Simulation summary

In experiments on PdSc (Pm-3m), the formation enthalpy is -178.6 kJ/mol (powder, direct synthesis calorimetry). Calculations on cubic PdSc (space group Pm-3m, No. 221) with r2SCAN+rVV10 yield a formation energy of -0.90 eV/atom. In experiments on BaMoO4 (I41/a), the formation enthalpy is -1507.5 kJ/mol, or -2.604 eV/atom (298 K). Calculations on scheelite-type barium molybdate (space group I4_1/a, No. 88) with DFT-r2SCAN yield a formation energy of -2.76 eV/atom. Calculations on YTc2 (space group P63/mmc) with DFT-PBE yield a formation energy of -0.16 eV/atom. With DFT-r2SCAN, we obtain for tetragonal Pd2Li3H3 (space group I4/mmm, No. 139) a formation energy of -0.43 eV/atom. With DFT-r2SCAN, we obtain for hexagonal Rh3YB2 (space group P6/mmm, No. 191) a formation energy of -0.77 eV/atom. Calculations on trigonal Os3W3Zr2La (space group P-3m1, No. 164) with DFT-r2SCAN yield a formation energy of -0.13 eV/atom. Calculations on CsCl-type LuPd (space group Pm-3m) with DFT-PBE yield a formation energy of -0.91 eV/atom. Calculations on tetragonal TiP2 (titanium diphosphide) (space group I4/mcm, No. 140) with DFT-r2SCAN yield a formation energy of -0.85 eV/atom. Calculations on triclinic TiInSBr5 (space group P-1, No. 2) with r2SCAN+rVV10 yield a formation energy of -1.19 eV/atom. With DFT-r2SCAN, we obtain for trigonal Tl2Zr2C (space group P-3m1, No. 164) a formation energy of -0.51 eV/atom. With r2SCAN+rVV10, we obtain for hexagonal BeAuBa (space group P6_3/mmc, No. 194) a formation energy of -0.25 eV/atom. Calculations on tetragonal ZrPSe (space group P4/nmm, No. 129) with DFT-r2SCAN yield a formation energy of -1.31 eV/atom. With r2SCAN+rVV10, we obtain for BeCN2 (space group P21/c) a formation energy of -0.65 eV/atom. With DFT-PBE, we obtain for tetragonal NiCoFe2 (space group P4/mmm, No. 123) a formation energy of 0.01 eV/atom. Calculations on Fe2TiSb (space group Fm-3m) with DFT-r2SCAN yield a formation energy of -0.15 eV/atom. As measured, ZrAl (Cmcm) has a formation enthalpy of -85 kJ/mol. With DFT (LDA), we obtain for CrB-type ZrAl (space group Cmcm) a formation energy of -0.46 eV/atom. With r2SCAN+rVV10, we obtain for Na4OI2 (space group I4/mmm) a formation energy of -1.46 eV/atom. Calculations on tetragonal Cd3S2F2 (space group P4_2/nmc, No. 137) with r2SCAN+rVV10 yield a formation energy of -1.50 eV/atom. Measurements on Bi2O2Se (I4/mmm) find a formation enthalpy of -437.7 kJ/mol, or -0.9072 eV/atom (298 K, temperature dependence of measured decomposition pressure). With DFT-PBEsol, we obtain for tetragonal Bi2O2Se (bismuth oxyselenide) (space group I4/mmm, No. 139) a formation energy of -1.03 eV/atom. Calculations on orthorhombic Al2Ni3Si (space group Cmmm, No. 65) with DFT-r2SCAN yield a formation energy of -0.60 eV/atom. Calculations on K2TiF6 (space group P-3m1) with DFT-r2SCAN yield a formation energy of -3.53 eV/atom. With DFT-PBE, we obtain for trigonal SnAu5Ba2Cs (space group P3m1, No. 156) a formation energy of -0.58 eV/atom. With DFT-r2SCAN, we obtain for orthorhombic SnGaZr (space group Cmmm, No. 65) a formation energy of -0.47 eV/atom. With r2SCAN+rVV10, we obtain for CdSb2O6 (space group P-31c) a formation energy of -1.47 eV/atom. With DFT-r2SCAN, we obtain for cubic InTaCo2 (space group Fm-3m, No. 225) a formation energy of -0.14 eV/atom. With DFT-r2SCAN, we obtain for tetragonal Ir2ZrSi2 (space group I4/mmm, No. 139) a formation energy of -1.00 eV/atom. With DFT-r2SCAN, we obtain for rhombohedral Ir3S8 (space group R-3, No. 148) a formation energy of -0.44 eV/atom. With r2SCAN+rVV10, we obtain for orthorhombic ThBaS3 (space group Pnma, No. 62) a formation energy of -2.38 eV/atom. Calculations on Y3Ni7B2 (space group R-3m) with DFT-r2SCAN yield a formation energy of -0.47 eV/atom. With DFT-r2SCAN, we obtain for cubic Ba2AlTaO6 (barium aluminum tantalate) (space group Fm-3m, No. 225) a formation energy of -3.30 eV/atom. Calculations on BaAlO(BO3) (space group Cccm) with DFT-r2SCAN yield a formation energy of -3.10 eV/atom. With DFT-r2SCAN, we obtain for tetragonal GaCuCo (space group P4mm, No. 99) a formation energy of -0.08 eV/atom.